DFT results

When BaPb2SrO4 in P4/mmm is calculated with r2SCAN meta-GGA, the hole mass (harmonic mean over directions) is 0.175 m_e.
When MgTi4SnC2 in P-6m2 is calculated with r2SCAN meta-GGA, the density of states within about 0.2 eV of the Fermi level is 0.427 states/eV per atom.
We ran DFT (PBEsol) on Sr2HfPtO6 in C2/m (remark: without LO-TO splitting) and found that its top optical phonon is 804 cm-1.
When the magnesium zinc selenide MgZn2Se3 in P3m1 is calculated with PBEsol on HSE06 bands+SOC, the electron mobility at 300 K (mean over directions) is 548.2 cm²/(V s), the electron mobility at 300 K (in the basal plane) is 560.4 cm²/(V s), the electron mobility at 300 K (along c) is 523.9 cm²/(V s), the hole mobility at 300 K (mean over directions) is 39.89 cm²/(V s), the hole mobility at 300 K (in the basal plane) is 50.34 cm²/(V s) and the hole mobility at 300 K (along c) is 18.99 cm²/(V s).
When the cadmium zinc selenide Cd2Zn5Se7 in R3m is calculated with Stillinger-Weber (force field), the lowest optical phonon at the zone centre (negative if imaginary) is 29.14 cm⁻¹.
When CaSbO2Cl in P21/m is calculated with evGW@r²SCAN, the calculated smallest direct gap is 6.094 eV.
We ran SCAN on Sc4AsS4 in I4/m and found that its energy of formation is -2.01 eV/atom.
When BiSbTe2S in P2/m is calculated with rVV10, the shear modulus (Hill average) is 19.53 GPa, the Young's modulus (Hill average) is 49.27 GPa, the highest zone-centre vibration of the computed cell is 191.7 cm⁻¹, the energy of mixing from Bi2Te2S and Sb2Te2S in the R-3m structure is 1.312 meV/atom and the Poisson's ratio (Hill average) is 0.262.
We ran r2SCAN meta-GGA on chalcopyrite ZnGeAs2 in I-42d (+1.2% biaxial strain in the (110) plane) and found that its volume is 22.9 Å³/atom. In experiments on unstrained ZnGeAs2 (I-42d), the volume is 22.40 Å³/atom (diffraction).
When intermetallic Ti2MoGa in P4/mmm is calculated with MS2, the density of states within about 0.2 eV of the Fermi level is 0.634 states/eV per atom and the mean Fermi velocity is 3.660 10⁵ m/s.
We ran B3LYP+SOC on the barium lanthanum niobium oxide Ba2LaNbO6 in R-3 and found that its calculated smallest direct gap is 5.087 eV.
When intermetallic FePtNi10 in C2/m is calculated with HSE06 hybrid DFT, the volume is 11.8 Å³/atom.
When kesterite Ag2ZnSnTe4 (+1.5% biaxial strain in the (001) plane) is calculated with evGW0@r²SCAN, the calculated band gap is 0.79 eV.
We ran optB88-vdW on ordered Mg0.75Hg0.25S in Cmmm (remark: doubtful: the gap is so narrow that the bands may be inverted) and found that its mean electron mass is 0.23 m_e.
When the magnesium telluride MgTe in P42/mnm is calculated with PET-OMAD-S (machine-learned potential), the volume is 34.8 Å³/atom. Experiment gives MgTe (P63mc) a volume of 32.42 Å³/atom (diffraction).
We ran PET-OMAD-S (machine-learned potential) on the yttrium scandium silicide Y2ScSi6 in P6/mmm and found that its volume is 17.9 Å³/atom.
When the rubidium nickel oxide Rb2NiO2 in I4/mmm is calculated with HSE06 hybrid DFT, the lattice constant a is 4.190 Å, the lattice constant c is 13.20 Å, the density is 3.749 g/cm³, the mean distance to the nearest neighbour is 2.160 Å and the mean distance from Rb to its 5 nearest neighbours is 2.961 Å. In the lab, it shows a = 4.166, c = 13.146 Å (diffraction structure determination).
When CdPb4SSe4 in I-4m2 (on the lattice of CdHg4SSe4) is calculated with vdW-DF-cx, the density of states within about 0.2 eV of the Fermi level is 0.117 states/eV per atom.
We ran HISS on In3AlP2Sb2 in P3m1 (remark: without LO-TO splitting) and found that its top optical phonon is 430 cm-1.
When Mg2Cd3SSe4 in R3m (+1.5% biaxial strain in the (0001) plane) is calculated with r2SCAN meta-GGA, the lattice constant a is 4.308 Å, the lattice constant c is 51.42 Å, the density is 4.423 g/cm³, the mean distance to the nearest neighbour is 2.595 Å, the shortest distance from Mg to its first shell of neighbours is 2.562 Å and the longest distance from Mg to its first shell of neighbours is 2.600 Å.
When intermetallic HfZr3V4Sn4 in Amm2 is calculated with HSE03 (remark: doubtful: the cells may differ in a second way, such as a distortion that only some of them made, so their differences needn't come from the stated change), the volume is 19.3 Å³/atom.
When the lanthanum zinc silver germanide La2ZnAgGe2 in P-6m2 is calculated with HSE06 hybrid DFT (remark: doubtful: it includes the strain energy of another functional's geometry), the energy of formation is -0.71 eV/atom.
When Ce4Mn4SiGe3 in I4mm (at 20 GPa) is calculated with MACE-MPA-0 (machine-learned potential) (remark: without LO-TO splitting), the top optical phonon is 413 cm-1.
We ran r2SCAN meta-GGA on intermetallic YZrFeAl3 in R3m and found that its energy of formation is -0.44 eV/atom.